{"formula": "La2YScO6", "sg": "Pm", "xc": "SevenNet-l3i5 (machine-learned potential)", "volume [Å^3/atom]": 17.0}
{"formula": "Zr4HfO10", "sg": "Immm", "xc": "DFT-r2SCAN", "volume [Å^3/atom]": 10.9}
{"formula": "Ge4SSe3", "sg": "Pm", "case": "[001] axis strained uniaxially by +1%", "xc": "rev-vdW-DF2", "volume [Å^3/atom]": 23.0}
{"formula": "V3N5", "sg": "Cmcm", "xc": "SevenNet-l3i5 (machine-learned potential)", "volume [Å^3/atom]": 10.7}
{"formula": "Li2Ga2Se3S", "sg": "Cm", "case": "+1% (001) biaxial strain", "xc": "DFT-PBEsol", "volume [Å^3/atom]": 22.2}
{"formula": "Y2Al5BN8", "sg": "P3m1", "xc": "DFT-PBE", "volume [Å^3/atom]": 11.9}
{"formula": "Pb4SnTe5", "sg": "C2/m", "case": "+1% (100) biaxial strain", "xc": "DFT-PBEsol", "volume [Å^3/atom]": 33.3}
{"formula": "zinc-blende GaP", "sg": "F-43m", "case": "+1.2% biaxial strain in the (001) plane", "experimental value": "unstrained GaP (F-43m): volume = 20.24 Å³/atom (diffraction)", "xc": "RPBE+D3", "volume [Å^3/atom]": 21.3}
{"formula": "In2Ga2AsSb3", "sg": "Pmm2", "xc": "DFT-r2SCAN", "volume [Å^3/atom]": 30.3}
{"formula": "brookite titanium dioxide", "case": "+3% (100) biaxial strain", "experimental value": "unstrained TiO2 (Pbca): volume = 10.72 Å³/atom (diffraction)", "xc": "SevenNet-0 (machine-learned potential)", "volume [Å^3/atom]": 11.4}
{"formula": "Pd2AuIn", "sg": "Fm-3m", "case": "under 2.5 GPa", "xc": "DFT-PBEsol", "volume [Å^3/atom]": 16.1}
{"formula": "Sr4As2O", "sg": "I4/mmm", "case": "[110] axis strained uniaxially by -1.5%", "xc": "DFT-PBEsol", "volume [Å^3/atom]": 26.7}
{"formula": "Sc3GaH12", "sg": "R-3m", "xc": "DFT-r2SCAN", "volume [Å^3/atom]": 16.1}
{"formula": "GaAlN2", "sg": "P3m1", "case": "+1% (0001) biaxial strain", "xc": "DFT-PBEsol", "volume [Å^3/atom]": 11.1}
{"formula": "Sn4SSe5Te2", "sg": "P3m1", "case": "+1% biaxial strain in the (0001) plane", "xc": "PBE+D3", "volume [Å^3/atom]": 28.0}
{"formula": "YAl2Si2", "sg": "P-3m1", "case": "under 8 GPa", "experimental value": "YAl2Si2 (P-3m1) at ambient pressure: volume = 20.06 Å³/atom (diffraction)", "xc": "DFT-PBE", "volume [Å^3/atom]": 18.5}
{"formula": "wurtzite zinc selenide", "sg": "P63mc", "case": "[0001] axis strained uniaxially by +1.6%", "experimental value": "unstrained ZnSe (P63mc): volume = 22.39 Å³/atom (diffraction)", "xc": "DFT-PBE", "volume [Å^3/atom]": 23.8}
{"formula": "ZrSiC2", "sg": "R3m", "xc": "DFT-r2SCAN", "volume [Å^3/atom]": 13.3}
{"formula": "Bi2RuFeO6", "sg": "R3", "xc": "PET-OMat-S (machine-learned potential)", "volume [Å^3/atom]": 13.2}
{"formula": "Y2MgZrO6", "sg": "P21/c", "xc": "MACE-MPA-0+D3(BJ) (machine-learned potential)", "volume [Å^3/atom]": 12.3}
{"formula": "cesium aluminum molybdate (CsAlMo2O8)", "sg": "P-3m1", "case": "under 1.5 GPa", "experimental value": "CsAlMo2O8 (P-3m1) at ambient pressure: volume = 17.87 Å³/atom (diffraction)", "xc": "PET-OMAD-S (machine-learned potential)", "volume [Å^3/atom]": 17.1}
{"formula": "Pb3HfTi2O9", "sg": "Pmm2", "xc": "DFT-PBEsol", "volume [Å^3/atom]": 13.2}
{"formula": "Si4Ge3C", "sg": "P-43m", "case": "+3% uniaxial strain along [111]", "xc": "DFT-PBE", "volume [Å^3/atom]": 18.8}
{"formula": "TiZrO4", "sg": "R-3m", "case": "under 5 GPa", "xc": "DFT-PBEsol", "volume [Å^3/atom]": 9.8}